At the r2SCAN level, Ti4AlN2 (Cmcm) shows a volume of 12.5 Å³ per atom.
According to r²SCAN+U, TlCaVF6 (Imma, orthorhombic) has a volume of 15.6 Å³ per atom.
At the r2SCAN level, MgFeGe4 (I4/mcm, tetragonal) shows a volume of 16.4 Å³ per atom.
At the r2SCAN level, Ca3Au2Zn3 (Cmcm, orthorhombic) shows a volume of 22.4 Å³ per atom.
At the r²SCAN+rVV10 level, CaHBr2 (C2/m, monoclinic) shows a volume of 26.5 Å³ per atom.
At the r2SCAN level, NaCm(CO3)2 (Pmc21) shows a volume of 11.4 Å³ per atom.
At the r²SCAN+rVV10 level, Cs3LaNd2Se6 (C2/m, monoclinic) shows a volume of 34.7 Å³ per atom.
According to r2SCAN, ZrAl (P4/mmm, tetragonal) has a volume of 19.2 Å³ per atom.
According to r²SCAN+rVV10, NaMgNpBr6 (P-31c) has a volume of 30.8 Å³ per atom.
At the r²SCAN+rVV10 level, LiTl2PbBr5 (Cmc21, orthorhombic) shows a volume of 31.2 Å³ per atom.
At the r2SCAN level, La3Ga5Al6 (Pmmn, orthorhombic) shows a volume of 21.0 Å³ per atom.
At the r2SCAN level, Y3Au4Zn4 (Immm, orthorhombic) shows a volume of 20.0 Å³ per atom.
At the r2SCAN level, Zr6In2S (Fm-3m, cubic) shows a volume of 22.4 Å³ per atom.
According to r²SCAN+rVV10, PdN4H12I8 (P21/m) has a volume of 19.7 Å³ per atom.
According to r2SCAN, Sr2Pt3Al4Ge (P-4m2, tetragonal) has a volume of 20.0 Å³ per atom.
At the r²SCAN+rVV10 level, Li2BaSnTe4 (I-42m, tetragonal) shows a volume of 33.2 Å³ per atom.
At the r²SCAN+rVV10 level, La3AuN (Cmcm) shows a volume of 25.5 Å³ per atom.
According to r²SCAN+rVV10, Cs2Na3TlI6 (C2/m, monoclinic) has a volume of 41.2 Å³ per atom.
According to r2SCAN, CsNpNbO6 (Imma, orthorhombic) has a volume of 17.2 Å³ per atom.
According to r2SCAN, Li4NiCuGa2 (P-4m2, tetragonal) has a volume of 12.8 Å³ per atom.
According to r²SCAN+rVV10, Tl3NpSb2Se6 (C2/m, monoclinic) has a volume of 28.9 Å³ per atom.
According to r2SCAN, Cr2NiB2 (P4/mbm) has a volume of 9.0 Å³ per atom.
According to r²SCAN+rVV10, C4H5F2NO2 (P21/c, monoclinic) has a volume of 8.7 Å³ per atom. Experimentally, C4H5F2NO2 (P21/c) has a volume of 9.49 Å³/atom (293 K, diffraction).
According to r2SCAN, Ta4Fe4Si7 (I4/mmm, tetragonal) has a volume of 13.1 Å³ per atom.